Computed values

Compound & Symmetry & System & Theory & Remark & Result & observed \\
\hline
MgHgZn3Se5 & Imm2 & - & rSCAN & doubtful: it includes the strain energy of another functional's geometry & heat of formation -0.83 eV per atom & - \\
Ti2CuAl & Pmmm & +3% biaxial strain in the (001) plane & TPSS & - & near-Fermi-level density of states (DOS, window half-width ≈ 0.2 eV) 0.835 states/eV per atom & - \\
Ac2SeH4 & R-3m & on the lattice of Ac2SH4 & r²SCAN & - & GH 42.36 GPa; aggregate Young's modulus Y (VRH) 107.2 GPa; C11 150.6 GPa; C12 47.44 GPa; C13 37.81 GPa & - \\
BaGa2PbO6 & R-3 & - & HSE06 & - & CBM effective mass 0.38 m0 & - \\
AsInS2 & R3m & - & HLE17 & - & harmonic average of the effective mass of holes over crystal directions 0.422 m0 & - \\
BaSrAu4Sn4 & P4mm & - & PET-OMat-S (machine-learned potential) & - & cell volume per atom 26.7 A^3/atom & - \\
PtZn2Ag2 & Cm & - & PET-OMAD-S (machine-learned potential) & - & GH 24.98 GPa; aggregate Young's modulus Y (VRH) 70.53 GPa; ν (Hill average) 0.412; longitudinal sound velocity vl (polycrystalline) 3.722 km s⁻¹; vt (polycrystal) 1.441 km s⁻¹; Debye temperature from elastic constants 197.5 K & - \\
Al4Sb3Se & Cmmm & - & MACE-MPA-0 (machine-learned potential) & - & lowest optical phonon frequency at Γ (imaginary shown as negative) -60.06 cm⁻¹ & - \\
SrPbSn2O6 & I-42m & - & HSE06 & - & lattice constant a 5.689 Å; lattice constant c 8.237 Å; mass density 7.827 g/cm³; average nearest-neighbor distance ⟨dNN⟩ 2.165 Å; shortest center-to-vertex distance in the Sn coordination polyhedron 2.051 Å; maximum first-shell Sn–neighbour separation r_max 2.059 Å & - \\
Ta2Ir5Co & Amm2 & under biaxial strain of +0.5% in the (001) plane & r²SCAN & - & near-Fermi-level density of states (DOS, window half-width ≈ 0.2 eV) 0.440 states/eV per atom; energy relative to the unstrained structure 1.470 meV per atom; average in-plane stress (tensile positive) 3.314 GPa & - \\
NiAs-type platinum monobismuthide & - & - & AM05 & - & near-Fermi-level density of states (DOS, window half-width ≈ 0.2 eV) 0.466 states/eV per atom; mean carrier speed at the Fermi energy 8.963 10⁵ m/s & - \\
Ag4CuAuBi2Te8 & I-4m2 & keeping the Ag4CuAuV2Te8 lattice & LDA & - & near-Fermi-level density of states (DOS, window half-width ≈ 0.4 eV) 0.653 states/eV per atom & - \\
YCoNi3Sn6 & Cm & under biaxial strain of -1% in the (001) plane & r²SCAN & - & maximum first-shell Y–neighbour separation r_max 3.711 Å; (001) out-of-plane strain 1.538 % & - \\
TlMgSbBr6 & P312 & at 1 GPa & HSE06 & - & calculated minimum direct band gap 3.446 eV; harmonic average of the effective mass of holes over crystal directions 1.509 m0 & - \\
AgP3O8 & C2/m & - & LDA & doubtful: it relaxed to a cell whose proportions differ from the given one's by over 8% & cell volume per atom 10.7 A^3/atom & - \\
L12 VPd3 & - & +4.5% uniaxial deformation along [001], cell otherwise fixed & BEEF-vdW & - & calculated band gap 0.00 eV & - \\
Fe2Co4AlGe & P4/nmm & - & r²SCAN & - & near-Fermi-level density of states (DOS, window half-width ≈ 0.4 eV) 0.215 states/eV per atom; spin polarization near the Fermi level 60.07 %; maximum local spin moment 3.022 Bohr magnetons & - \\
CHN5O3 & Cc & under uniaxial strain of -0.8% in the [001] direction & HSE06+D3 & - & cell volume per atom 11.3 A^3/atom & unstrained CHN5O3 (Cc): volume 11.22 Å³/atom (173 K, diffraction) \\
In4SiO8 & C2/m & keeping the Y4SiO8 lattice & HSE06 & - & calculated minimum direct band gap 2.447 eV & - \\
AlB2-type chromium diboride & P6/mmm & under biaxial strain of +2% in the (0001) plane & r²SCAN & - & magnetic moment 0.68 Bohr magnetons per atom & - \\
HfS3 & P21/m & +1.5% uniaxial strain along [100] & HSE06+D3 & - & calculated minimum direct band gap 1.961 eV; harmonic average of the effective mass of holes over crystal directions 0.713 m0; energy relative to the unstrained structure 1.370 meV per atom; axial stress under uniaxial loading (tensile positive) 1.526 GPa & HfS3 (monoclinic ZrSe3-type, P21/m): smallest direct gap 2.3 eV (nanostructure, UV-vis-NIR absorption) \\
Ag2IrCl6 & R-3 & - & rVV10 & - & near-Fermi-level density of states (DOS, window half-width ≈ 0.2 eV) 0.961 states/eV per atom; GH 10.15 GPa; aggregate Young's modulus Y (VRH) 27.02 GPa; C11 52.88 GPa; C12 31.32 GPa; C13 14.86 GPa & - \\
LiTaRhTl & F-43m & - & r²SCAN & - & calculated band gap 1.28 eV & - \\
vanadium oxyphosphate & P4/nmm & P4/nmm before relaxation & BEEF-vdW & - & heat of formation -2.26 eV per atom & VPO5 (phase not stated): formation enthalpy -1658.5 kJ/mol (298 K) \\